First-principles data

| Crystal | Symmetry | System | experiment | Method | Remark | Result |
|---|---|---|---|---|---|---|
| RhTaO$_{4}$ | I4$_{1}$md, tetragonal | - | - | r²SCAN+rVV10 | - | calculated direct gap E$_{g}$,dir 1.363 eV |
| RbNaS | P4/nmm | - | a = 4.711, c = 7.56 Å (anti-PbFCl) | GGA-PBEsol | - | a-axis length 4.651 Å; lattice constant c 7.541 Å; mass density 2.861 g/cm^3; ⟨d$_{NN}$⟩ 2.977 Å; shortest Rb–X distance (X in the first shell) 3.315 Å; maximum first-shell bond length around rubidium 3.527 Å |
| Ba$_{2}$TaSnO$_{6}$ | P4/mmm, tetragonal | under an applied pressure of 8 GPa | - | GGA-PBEsol | - | lowest ω$_{opt}$(Γ) (< 0 if imaginary) -67.86 cm^-1 |
| Ag$_{3}$CuCl$_{4}$ | I-42m, tetragonal | - | - | PET-OMat-S (machine-learned potential) | - | ΔH$_{f}$ -0.57 eV per atom |
| ZrNb$_{2}$ | Fmmm, orthorhombic | - | - | vdW-DF3-opt2 | - | V/N 19.3 Å³ per atom |
| La$_{7}$In | Fm-3m, cubic | +4.5% strain along [110], no Poisson relaxation | - | GGA-PBEsol | doubtful | total energy per atom referenced to zero strain 12.49 meV per atom |
| Mg$_{3}$ZnO$_{4}$ | Pmm2, orthorhombic | under an applied pressure of 4 GPa | - | r²SCAN | - | maximum first-shell bond length around magnesium 2.092 Å; ΔV/V -2.557 % |
| TaHfC$_{2}$ | R3m, rhombohedral | - | - | SevenNet-0 (machine-learned potential) | - | ΔH$_{f}$ -0.67 eV per atom |
| AlMo4 | I4/m | - | - | optB86b-vdW | - | near-Fermi-level density of states (DOS, window half-width ≈ 0.2 eV) 0.571 states/eV per atom |
| InAlBSb$_{3}$ | Pmn2$_{1}$, orthorhombic | - | - | PET-OMAD-S (machine-learned potential) | - | lowest ω$_{opt}$(Γ) (< 0 if imaginary) 36.48 cm^-1; average lattice thermal conductivity at room temperature 9.125 W m⁻¹ K⁻¹; directionally averaged lattice thermal conductivity at room temperature without isotope scattering 9.224 W m⁻¹ K⁻¹ |
| AgGaSe$_{2}$ | R-3m, rhombohedral | - | AgGaSe2 (I-42d): highest zone-centre phonon 252 cm⁻¹ (by infrared spectroscopy) | MACE-MPA-0 (machine-learned potential) | without LO-TO splitting | highest optical phonon frequency at Γ 166 cm^-1 |
| Ag$_{2}$Al$_{2}$SSe$_{3}$ | C2, monoclinic | +3.6% strain along [100], no Poisson relaxation | - | OFR2 | - | total energy per atom referenced to zero strain 7.557 meV per atom; σ (uniaxial, tension positive) 3.046 GPa |
| K$_{2}$LiYI$_{6}$ | R3, rhombohedral | - | - | evGW0@PBEsol | - | calculated direct gap E$_{g}$,dir 5.746 eV |
| LuZrPSe | R3m, rhombohedral | using the ScZrPSe cell parameters | - | r²SCAN | - | basal-plane resistivity due to electron-phonon scattering at room temperature 37.71 μΩ-cm; e-ph resistivity at room temperature (I ∥ c) 103.4 μΩ-cm; electron-phonon coupling constant λ 0.219; 300 K electron mean free path 9.276 nm |
| AuGaTe$_{2}$ | I-42d, tetragonal | - | - | AM05 | - | ΔH$_{f}$ -0.11 eV per atom |
| SrMgAl$_{4}$ | P6/mmm, hexagonal | using the SrMgGa$_{4}$ cell parameters | - | r²SCAN | - | near-Fermi-level density of states (DOS, window half-width ≈ 0.2 eV) 0.433 states/eV per atom; orientationally averaged unscreened plasma frequency 6.293 eV; in-plane Drude plasma frequency 6.985 eV; Drude ħω_p (c-axis component) 4.609 eV; direction-averaged ρλ 11.43 10⁻¹⁶ Ω m²; ρλ perpendicular to the c-axis 9.698 10⁻¹⁶ Ω m² |
| HfZrCoNi | Amm2, orthorhombic | biaxially strained by +1% in the (001) plane | - | r²SCAN | without LO-TO splitting | highest optical phonon frequency at Γ 217 cm^-1 |
| InGaN$_{2}$ | P3m1, trigonal | under an applied pressure of 3 GPa | - | r²SCAN | - | ΔV/V -1.797 % |
| WPd$_{2}$ | Immm, orthorhombic | biaxially strained by +3% in the (001) plane | - | PET-MAD-S 1.6 (machine-learned potential) | without LO-TO splitting | highest optical phonon frequency at Γ 228 cm^-1 |
| NaAlMo$_{2}$O$_{8}$ | P-3m1, trigonal | - | - | HSE | - | ΔH$_{f}$ -2.24 eV per atom |
| BaRhAsO$_{6}$ | P312, trigonal | - | - | GGA-PBEsol | without LO-TO splitting | highest optical phonon frequency at Γ 680 cm^-1 |
| Ba$_{2}$Cu$_{2}$Cd$_{2}$S$_{5}$ | C2/m, monoclinic | +2% strain along [001], no Poisson relaxation | unstrained Ba2Cu2Cd2S5 (C2/m): band gap 2.21 eV (UV-vis diffuse reflectance) | DD-RSH-CAM+SOC | - | calculated direct gap E$_{g}$,dir 2.696 eV |
| CsLiZrF$_{6}$ | P312, trigonal | - | - | GGA-PBEsol | - | reciprocal of the direction-averaged inverse hole effective mass 2.454 mₑ; G$_{VRH}$ 10.00 GPa; Hill-averaged Young's modulus 26.24 GPa; c$_{11}$ 41.24 GPa; c$_{12}$ 18.72 GPa |
| YZn$_{2}$Ge | P4/mmm, tetragonal | biaxially strained by +1.6% in the (001) plane | - | r²SCAN | - | lowest ω$_{opt}$(Γ) (< 0 if imaginary) 42.83 cm^-1 |
| Ba$_{2}$CoGe | Cm, monoclinic | - | - | PBEsol+DMFT | - | maximum PM-phase persistent d-shell moment 0.360 μ_B; largest instantaneous d-shell magnetic moment 1.411 μ_B; quasi-particle mass in units of the bare band mass 1.321 |
| tetragonal CuK4O2RbS | P4/mmm | - | - | r²SCAN | - | mass density 2.514 g/cm^3; ⟨d$_{NN}$⟩ 2.454 Å; a-axis length 5.204 Å; lattice constant c 9.010 Å; mean distance between the sulfur site and the 12 closest atoms 3.532 Å |
| LiPbCl$_{3}$ | Pm, monoclinic | - | - | optB86b-vdW | - | ΔH$_{f}$ -1.56 eV per atom |
| Cd$_{2}$HgZnSe$_{4}$ | Cm, monoclinic | biaxially strained by +0.8% in the (001) plane | - | Stillinger-Weber (force field) | - | total energy per atom referenced to zero strain 1.016 meV per atom; average in-plane stress (tensile positive) 0.767 GPa |
| CaSiF6 | Fm-3m | - | - | r²SCAN | doubtful | reciprocal of the direction-averaged inverse hole effective mass 4.827 mₑ |
| AgAu$_{5}$Cd$_{2}$ | I4/mmm, tetragonal | - | - | GGA-PBEsol | - | V/N 17.5 Å³ per atom |
| KGeP | R3m, rhombohedral | - | - | r²SCAN | - | V/N 25.2 Å³ per atom |
| K4SSe | P4/mmm | - | - | GGA-PBEsol | - | average electron effective mass 0.33 mₑ |